DFT results

Ti4CuAl [P4/mmm] | MACE-MPA-0 (machine-learned potential) | ΔHf -0.19 eV/atom
Ag5Pt2 [I4/mmm] | HSE06 | ΔHf 0.00 eV/atom
Heusler MnCo2Si | LDA | ΔHf -0.41 eV/atom [observed: formation enthalpy -169 kJ/mol (at 298 K, by direct synthesis calorimetry)]
ZrMo3S6Te2 [P3m1] | rev-vdW-DF2 | ΔHf -0.88 eV/atom